Q: What does HSE06 give for orthorhombic MgZn2O3 (Imm2)?
A: The computed least direct gap is 3.19 eV, the density is 4.73 g/cm³ and the energy above competing phases is 42 meV/atom.
Measurements on MgZn2O3 (alloy, P63mc) find a band gap of 3.99 eV (film, optical transmission).

Task: estimate the PBEsol result for tetragonal Hf2MoTl (P4/mmm).
Answer: volume 19.7 Å³ per atom

Task: estimate the r²SCAN result for a (01-12)-oriented surface of rhombohedral RbGa7 (R-3m).
Answer: surface energy 0.53 J/m²

Task: estimate the HSE06 result for rhombohedral Ba2MgB6O12 (R-3).
Answer: computed least direct gap 7.68 eV

Task: estimate the HSE06 result for monoclinic K3GdI6 (P2_1/c).
Answer: computed least direct gap 4.21 eV and computed band gap with spin-orbit coupling 3.78 eV

Q: What does r²SCAN give for tetragonal CsWBr6 (I-4m2)?
A: The density is 4.25 g/cm³, the energy above competing phases is 16 meV/atom and the cohesive energy is 3.06 eV/atom.

Q: What does r2SCAN+rVV10 give for orthorhombic CsK2BS3 (Pmmn)?
A: The density is 2.47 g/cm³, the energy above competing phases is 43 meV/atom and the cohesive energy is 3.80 eV/atom.

Q: What does PBEsol give for rhombohedral IrO3 (R-3c)?
A: The magnetic moment is 0.00 μB per atom.